LiGa2 [Fm-3m]
functional: r2SCAN
formation energy: 0.01 eV per atom

LiGaSb [P63/mmc]
functional: PBEsol
formation energy: -0.26 eV per atom

ordered Si0.5Sn0.5 [Imm2]
functional: WC
formation energy: 0.20 eV per atom

ZrVB2 [P4/mmm]
functional: r2SCAN
formation energy: -0.29 eV per atom

ordered Sc0.5In0.5N [I-42d]
functional: r2SCAN
remark: doubtful: it includes the strain energy of another functional's geometry
formation energy: -0.96 eV per atom

PbMgSe2 [R-3m]
functional: PET-OMat-S (machine-learned potential)
formation energy: -0.87 eV per atom

NbTi3N4 [Cmmm]
functional: PBE
formation energy: -1.77 eV per atom

TiH2 [P42/mnm]
functional: PET-OMAD-S (machine-learned potential)
remark: doubtful: it relaxed to a cell whose proportions differ from the given one's by over 8%
formation energy: -0.36 eV per atom
lab value: TiH2 (Fm-3m): formation enthalpy = -140 kJ/mol

TaMo2B6 [R-3m]
functional: PBEsol
formation energy: -0.48 eV per atom

ordered K0.25Li0.75I [Pm-3m]
functional: rSCAN
remark: doubtful: it includes the strain energy of another functional's geometry
formation energy: -1.47 eV per atom

rock-salt ZrC [Fm-3m]
functional: PBE+SOC
remark: doubtful: it includes the strain energy of another functional's geometry
formation energy: -0.92 eV per atom
lab value: formation enthalpy = -181.7 kJ/mol (B1, 298 K)

AuAg2In [P-3m1]
functional: PBEsol
formation energy: 0.01 eV per atom

AlIn2N2P [I-4m2]
functional: r2SCAN
formation energy: -0.45 eV per atom

TiMo [Pm-3m]
functional: PBEsol
formation energy: -0.04 eV per atom

Pt2GeSi [P4/mmm]
functional: r2SCAN
formation energy: -0.16 eV per atom

ordered SnSb0.25As0.75 [Pm-3m]
functional: PBEsol
formation energy: -0.05 eV per atom

HfPdSi [F-43m]
functional: PET-OMAD-S (machine-learned potential)
formation energy: -0.77 eV per atom

CuAl4 [I4/mmm]
functional: PET-OMAD-S (machine-learned potential)
formation energy: -0.07 eV per atom

CoGa3 [P4/mmm]
functional: PBEsol
formation energy: -0.11 eV per atom
lab value: CoGa3 (P42/mnm): formation enthalpy = -118 kJ/mol (give or take 0.023, by high-temperature direct synthesis calorimetry)

Sc2Al [P63/mmc]
functional: PET-OMAD-S (machine-learned potential)
formation energy: -0.35 eV per atom

B1 scandium antimonide
functional: LDA
formation energy: -1.03 eV per atom
lab value: formation enthalpy = -224 kJ/mol (298 K, direct synthesis calorimetry)

Heusler LiAg2Sn
functional: PET-MAD-S 1.6 (machine-learned potential)
formation energy: -0.20 eV per atom

CaCP2 [R-3m]
functional: PET-OMat-S (machine-learned potential)
formation energy: -0.07 eV per atom

GaAl2BN4 [I-42m]
functional: PBEsol
formation energy: -1.10 eV per atom

Ti2NbVN4 [Cmmm]
functional: r2SCAN+D3(BJ)-ATM+SOC
remark: doubtful: it includes the strain energy of another functional's geometry
formation energy: -1.58 eV per atom

Mg3ScB8 [P6/mmm]
functional: PBEsol
formation energy: -0.34 eV per atom

AlH3 [R-3c]
functional: MS2
remark: doubtful: it includes the strain energy of another functional's geometry
formation energy: -0.13 eV per atom
lab value: formation enthalpy = -11 kJ/mol

ordered Cd0.5Zn0.5Se [R3m]
functional: optB88-vdW
formation energy: -0.65 eV per atom

InGaBN3 [Imm2]
functional: LDA
formation energy: -0.44 eV per atom

Ir2Sb [Fm-3m]
functional: MACE-MPA-0 (machine-learned potential)
formation energy: 0.17 eV per atom

C15 CaPt2 [Fd-3m]
functional: PBEsol
formation energy: -0.92 eV per atom

LiBPbO4 [I-4]
functional: WC
remark: doubtful: it includes the strain energy of another functional's geometry
formation energy: -1.71 eV per atom